compound & space group & case & theory & result & lab value \\
\hline
Ta2Si & I4/mcm & Be substituting for Si, 1 in 8 & r²SCAN & a-axis length 6.155 Å; c 5.022 Å; average nearest-neighbor distance at the 10-coordinate dopant site 2.562 Å; relative change in mean atomic volume -0.961 % & - \\
MgCu$_{2}$O$_{3}$ & Pmmn & substitutional N on the O site (4-fold site), 1 of 24 replaced & r²SCAN & a-axis length 4.028 Å; lattice parameter b 9.332 Å; c 3.175 Å; average nearest-neighbor distance at the 4-coordinate dopant site 1.976 Å; relative change in mean atomic volume -0.146 % & - \\
Ba3CrN3 & P63/m & - & r²SCAN & a-axis length 8.342 Å; c 5.443 Å; ρ 5.123 g cm⁻³; mean nearest-neighbour distance 2.180 Å; shortest interatomic contact 1.711 Å & a = 8.201, c = 5.497 Å (single crystal, single-crystal X-ray diffraction) \\
Pt5Zn2Al & Pbam & Ag substituting for Pt (next to 1 Al, 7 Pt and 4 Zn), 1 in 20 & r²SCAN & a-axis length 5.413 Å; lattice parameter b 10.66 Å; c 4.037 Å; average nearest-neighbor distance at the 12-coordinate dopant site 2.781 Å; relative change in mean atomic volume 0.368 % & - \\
CsRbMg$_{2}$Sb$_{2}$ & P4mm & substitutional Bi on the Mg site, 1 of 16 replaced & r²SCAN & a-axis length 4.973 Å; c 8.780 Å; average nearest-neighbor distance at the 4-coordinate dopant site 3.130 Å; relative change in mean atomic volume 1.569 % & - \\
CaInB$_{2}$O$_{6}$ & R$\bar{3}$ & substitutional C on the B site, 1 of 8 replaced & r²SCAN & a-axis length 4.914 Å; c 16.51 Å; average nearest-neighbor distance at the 3-coordinate dopant site 1.284 Å; relative change in mean atomic volume -0.266 % & - \\
RuNi$_{4}$ & I4/m & - & r²SCAN & a-axis length 5.608 Å; c 3.510 Å & - \\
RuRh5Ni2 & I4/mmm & Ag substituting for Ru, 1 in 4 & r²SCAN & a-axis length 5.317 Å; c 7.489 Å; average nearest-neighbor distance at the 12-coordinate dopant site 2.709 Å; relative change in mean atomic volume 0.627 % & - \\